compound & space group & system & theory & remark & result & measured \\
\hline
TiIr7 & Fm-3m & +2% biaxial strain in the (001) plane & DFT-r2SCAN & without LO-TO splitting & highest optical phonon frequency at Γ 201 cm-1 & - \\
La₂NiP₂ & I4/mmm, tetragonal & - & DFT-HSE06 & without LO-TO splitting & highest optical phonon frequency at Γ 394 cm-1 & - \\
TeSe₃O₈ & Pm, monoclinic & - & HSE06+D3(BJ) & - & atomic volume 14.2 A^3/atom & - \\
Rb₂NaInICl₃ & Pm, monoclinic & - & DFT-r2SCAN & - & highest Γ-point phonon frequency of the simulation cell 174.8 cm-1 & - \\
CaAg4Sb2 & R-3m & - & DFT-PBEsol & without LO-TO splitting & highest optical phonon frequency at Γ 167 cm-1 & - \\
GaAl₂N₃ & Imm2, orthorhombic & under uniaxial strain of +1.5% in the [001] direction & DD-r2SCANH & - & theoretical min. direct gap 5.225 eV & GaAl2N3 (alloy, P63mc): band gap = 4.87 eV (film, optical transmittance and reflectance) \\
Al₄C₂SSe & I-4, tetragonal & - & DFT-PBEsol & - & heat of formation -0.49 eV/atom & - \\
CNH6F & R3m & - & DD-r2SCANH & - & theoretical min. direct gap 11.76 eV & - \\
HfCuNi & I4mm & - & M06-SX & - & theoretical E_gap 0.00 eV & - \\
Sc₃AlO & Pmmm, orthorhombic & - & DFT-r2SCAN & - & average DOS within approximately ±0.2 eV of the Fermi level 0.533 states/eV per atom; ħω_p (directional average) 3.435 eV; mean ρ_0 × λ over crystal directions 16.48 10⁻¹⁶ Ω m² & - \\
Ba2SeH2 & I4/mmm & - & WC & - & effective mass of electrons 0.44 m_e & - \\
BaPtBiO6 & P312 & - & MACE-MPA-0 (machine-learned potential) & - & heat of formation -1.38 eV/atom & - \\
Rb₅ClI₄ & Immm, orthorhombic & - & DFT-HSE06 & - & theoretical E_gap 4.82 eV & - \\
NaBC & P6₃/mmc, hexagonal & (0001) biaxial strain, ε = +3% & DFT-PBEsol & - & min. optical phonon freq. at Γ (imag. as negative) 151.5 cm-1 & - \\
CaRuRhAs₂ & I-4m2, tetragonal & - & optB88-vdW & - & average DOS within approximately ±0.2 eV of the Fermi level 0.414 states/eV per atom; arithmetic mean of the Voigt and Reuss shear moduli 25.60 GPa; Hill-averaged Young's modulus 69.08 GPa; C11 173.0 GPa; C12 91.27 GPa; C13 56.93 GPa & - \\
CuPt-type InAlP₂ & - & (0001) in-plane biaxial strain of -3%, no out-of-plane cell relaxation & DFT-PBEsol & without LO-TO splitting & highest optical phonon frequency at Γ 444 cm-1 & - \\
In₄AlPAs₄ & Imm2, orthorhombic & - & PET-OMat-S (machine-learned potential) & - & Debye temperature from elastic wave velocities 265.0 K & - \\
Sr₂Pt₃Sn & R-3m, rhombohedral & - & DFT-r2SCAN & - & density ρ 11.36 g/cm3; average nearest-neighbor distance ⟨d_NN⟩ 2.926 Å; lattice parameter a 5.803 Å; c-axis lattice parameter 13.21 Å; mean Pt-site bond distance (CN = 12) 3.078 Å & - \\
LiMgBi & P6₃mc, hexagonal & - & PET-OMAD-S+D3(BJ) (machine-learned potential) & without LO-TO splitting & highest optical phonon frequency at Γ 261 cm-1 & - \\
Au₂MgZn & P4/mmm, tetragonal & - & DFT-HSE06 & - & bulk modulus B_0 103 GPa & - \\
LiYTe₂ & R3m, rhombohedral & - & DFT (LDA) & - & theoretical E_gap 1.46 eV & - \\
RbNaGa₂Si₂ & P4mm, tetragonal & - & DFT-r2SCAN & doubtful & average DOS within approximately ±0.2 eV of the Fermi level 0.125 states/eV per atom & - \\
TiGaSi & Cmcm, orthorhombic & (001) biaxial strain, ε = -2.4% & SevenNet-0 (machine-learned potential) & without LO-TO splitting & highest optical phonon frequency at Γ 304 cm-1 & - \\
Mg2Pb5Se2Te5 & R3m & - & mBEEF & doubtful: it includes the strain energy of another functional's geometry & heat of formation -0.53 eV/atom & - \\
Li₂Bi₂O₂SSe & P4mm, tetragonal & - & rVV10 & - & C33 84.96 GPa; C44 22.74 GPa; Poisson's ratio ν_H in the Hill approximation 0.294 & - \\
Cu₂HOCl & P4mm, tetragonal & - & rVV10 & without LO-TO splitting & highest optical phonon frequency at Γ 3543 cm-1 & - \\
HfTaSeTe₃ & P1, triclinic & - & rVV10 & - & atomic volume 28.4 A^3/atom & - \\
Hf₂WN₃ & I4/mmm, tetragonal & - & OFR2 & - & heat of formation -1.34 eV/atom & - \\
CdInGaTe₂S₂ & P1, triclinic & - & AM05 & - & theoretical E_gap 1.08 eV & - \\
LiTlCl2 & Cmcm & -1.5% biaxial strain in the (010) plane & DFT-PBEsol & without LO-TO splitting & highest optical phonon frequency at Γ 380 cm-1 & - \\
NaAgHgSiTe4 & I-4 & - & DFT-HSE06 & - & theoretical E_gap 1.49 eV & - \\
Mg₄ZnSe₅ & R3m, rhombohedral & under uniaxial strain of -1.5% in the [1-100] direction & DFT (LDA) & - & theoretical E_gap 1.70 eV & - \\